Simulation summary

According to SG4, cesium palladium bismuth antimonide (Cs2PdBiSb) in C2/m ((2+2) SL) (remark: doubtful: differences from other cells or methods may come from unequal k-meshes, smearings or other settings) has a volume of 38 Å³ per atom.

According to r²SCAN, cobalt iridium palladium silicide (CoIr2PdSi4) in Pm has a volume of 14 Å³ per atom.

At the GGA-PBEsol level, ordered LiLuPdSi0.5Ge0.5 in P3m1 ((3+3) SL) shows a volume of 16 Å³ per atom.

At the PET-OMat-S (machine-learned potential) level, CoGeSiV in P21/m ((2+2) SL) shows a volume of 13 Å³ per atom.

According to HSE06, ordered AgCdIn0.5Ga0.5 in Pm (remark: doubtful: it relaxed to a cell whose proportions differ from the given one's by over 8%) has a volume of 20 Å³ per atom.

At the rVV10 level, O1-nickel dioxide shows a volume of 10 Å³ per atom.

According to HSE06, SrHgBi in P63mc (remark: doubtful) has a volume of 33 Å³ per atom.

At the GGA-PBEsol level, the La-Mg-Ag-Pb compound La4MgAgPb2 in P4/mmm ((1+1) SL) shows a volume of 29 Å³ per atom.

At the SevenNet-0 (machine-learned potential) level, bismuth tantalum vanadium oxide (Bi2TaVO8) in P2/c ((2+2) SL) shows a volume of 15 Å³ per atom.

According to GGA-PBEsol, AgCuZrS3 in Cmcm has a volume of 18 Å³ per atom.

According to PET-OMat-S (machine-learned potential), ordered Hf0.5Ti0.5Cr2 in Pmma ((2+2) SL) has a volume of 14 Å³ per atom.

According to HSE06, MoPt2 in I4/mmm has a volume of 15 Å³ per atom. When MoPt2 (Immm) is measured, the volume is 15.06 Å³/atom (diffraction).

At the MACE-MPA-0 (machine-learned potential) level, ordered AgZn0.5Cd0.5In0.5Ga0.5 in Pm ((2+2) SL) (remark: doubtful: the cells may differ in a second way, such as a distortion that only some of them made, so their differences needn't come from the stated change) shows a volume of 20 Å³ per atom.

At the AM05 level, ordered Sr0.5Ca0.5AgAs0.5P0.5 in P-3m1 ((2+2) SL) shows a volume of 22 Å³ per atom.

At the LDA level, ordered Mg0.5Cd0.5Te in P-6m2 ((2+2) SL) shows a volume of 26 Å³ per atom.

At the PET-OMat-S (machine-learned potential) level, Ag3Sn in I4/mmm shows a volume of 19 Å³ per atom. As measured, Ag3Sn (Pmmn) has a volume of 18.49 Å³/atom (diffraction).